Simulation summary

Formula & Space group & Case & measured & Functional & Remark & Magnetization M [μ_B/atom] \\
\hline
cubic MnAl & Pm$\bar{3}$m, cubic & tetrahedral spin order & - & PBEsol & - & 0.0 \\
tetragonal Sc$_{4}$Mn$_{4}$PbSi$_{3}$ & I4mm, tetragonal & spin-polarized, FM & - & PBEsol & - & 0.7 \\
tetragonal ordered MnIr$_{2}$In$_{0.5}$Al$_{0.5}$ & P4/mmm, tetragonal & - & - & PBEsol & - & 1.0 \\
trigonal BaRhSO$_{6}$ & P312, trigonal & - & - & AM05 & - & 0.0 \\
WCrSe6 & P4/nmm & - & - & vdW-DF-C09 & - & 0.1 \\
tetragonal Zr$_{2}$CrIr$_{2}$CuGa$_{2}$ & P$\bar{4}$m2, tetragonal & - & - & r2SCAN & - & 0.4 \\
tetragonal Cd$_{4}$MnS$_{4}$Se & I$\bar{4}$, tetragonal & AFM, alternating (001) planes & - & N12 & - & 0.0 \\
RhNi4 & I4/mmm & - & - & TASK & - & 0.8 \\
rhombohedral Co$_{2}$Cu$_{5}$ & R$\bar{3}$m, rhombohedral & - & - & PBEsol & - & 0.5 \\
orthorhombic Mn$_{3}$Fe$_{3}$PdNi & Cmcm, orthorhombic & at p = 3 GPa & - & r2SCAN & - & 2.6 \\
orthorhombic Ru$_{3}$Co$_{3}$Ni$_{2}$ & Immm, orthorhombic & in the Fe$_{3}$Co$_{3}$Ni$_{2}$ lattice & - & PBEsol & - & 0.6 \\
trigonal NaCrSe$_{2}$ & P$\bar{3}$m1, trigonal & at p = 4.5 GPa & NaCrSe2 (R-3m) at ambient pressure: saturation moment per atom 0.75 μB (single crystal, in a saturating field, 2 K, SQUID magnetometry) & r²SCAN+SOC & - & 0.8 \\
orthorhombic Co$_{3}$Pd & Pmmn, orthorhombic & - & - & PBEsol & - & 1.4 \\
trigonal Ba$_{3}$Fe$_{2}$GeO$_{9}$ & P$\bar{3}$m1, trigonal & - & - & HLE17 & - & 0.6 \\
orthorhombic PVO$_{4}$ & Cmcm, orthorhombic & UUDD spin arrangement & - & PBEsol+U & - & 0.0 \\
tetragonal Ti$_{8}$CoPd$_{3}$ & P4/mmm, tetragonal & +2% biaxial strain parallel to (110) & - & r2SCAN & - & 0.1 \\
tetragonal Ba$_{3}$Tb$_{2}$O$_{5}$Cl$_{2}$ & I4/mmm, tetragonal & +2.4% biaxial strain parallel to (110) & - & HSE06 & - & 1.0 \\
cubic YTiF$_{6}$ & Fm$\bar{3}$m, cubic & +1% biaxial strain parallel to (110) & - & WC & - & 0.1 \\
trigonal Hf$_{2}$TaVS$_{8}$ & P3m1, trigonal & - & - & rVV10 & - & 0.1 \\
tetragonal HfTiCoIn & P4mm, tetragonal & - & - & PBEsol & - & 0.1 \\
monoclinic Tl$_{2}$CuMnCl$_{6}$ & C2/m, monoclinic & parallel spin configuration & - & HSE06 & - & 0.4 \\
Ti3WRu3Co & P4mm & - & - & r2SCAN & - & 0.3 \\
trigonal ZrVSnS$_{6}$ & P3m1, trigonal & - & - & optPBE-vdW & - & 0.1 \\
orthorhombic FeCoSi & Pnma, orthorhombic & (010) biaxial strain, ε$_{∥}$ = +2.4%, ε$_{⊥}$ = 0 & - & HSE06 & - & 1.3 \\
tetragonal Ba$_{2}$RuFeO$_{6}$ & P4/mmm, tetragonal & P4/mmm ordering, 67% unlike pairs & - & r2SCAN & - & 0.8 \\
rhombohedral MgNiSn$_{2}$O$_{6}$ & R3, rhombohedral & spin-polarized, FM & - & MS2 & - & 0.2 \\
orthorhombic H$_{4}$CrO$_{2}$I$_{2}$ & Pmna, orthorhombic & at p = 2.5 GPa & - & PBEsol+SOC & - & 0.4 \\
orthorhombic FeSnPb & Ima2, orthorhombic & AFM, alternating (110) planes & - & HISS & doubtful: this method may have relaxed the cell to another structure than the given one & 0.0 \\
Rb2MnCl6 & Fm-3m & spins up-up-down-down & - & PBEsol+U & - & 0.0 \\
Co2Nb3Ge4 & C2/m & - & - & r2SCAN & - & 0.2 \\
tetragonal Fe$_{2}$NiB & I$\bar{4}$, tetragonal & -0.5% uniaxial deformation along [001] & - & HSE06 & - & 1.6 \\
Mo2Co5Rh & Amm2 & +3% biaxial strain in the (010) plane & - & HSE06 & - & 1.0 \\